Task: estimate the r2SCAN result for MnRh (Pm-3m).
Answer: net spin moment 0.00 Bohr magnetons per atom

Task: estimate the r2SCAN result for B₄Li₆O₉ (P2₁/c, monoclinic).
Answer: cell volume per atom 9.2 Å³ per atom
Experimentally, B4Li6O9 (P21/c) has a volume of 9.33 Å³/atom (293 K, diffraction).